First-principles data

Hf3PtN (space group Cmcm) by r2SCAN => unscreened free-carrier plasma energy ħω_p 3.47 eV, lowest bare plasma energy over all polarisations 2.98 eV, ħω of the lowest plasmon 15.78 eV, −ε1/ε2 at 633 nm 0.04, percentage of solar radiation absorbed by an opaque slab 46 %, luminous transmittance of a 10 nm thick film 28 %
C17H15ClO2S (space group P-1) by r2SCAN+rVV10 => E_form -0.11 eV/atom
GeS (space group R3m) by HSE06 => computed smallest direct band-gap energy Eg,dir 0.74 eV, computed electronic band gap Eg with SOC included 0.59 eV [experimental value: GeS (Pnma): smallest direct gap 1.7 eV (single crystal, 20 K, photoreflectance), band gap 1.6 eV]
YNiZn11 (space group C2/m) by r2SCAN => width of the photon-energy range with hyperbolic dispersion 0.00 eV, average imaginary part of the interband relative permittivity (800–2500 nm) 45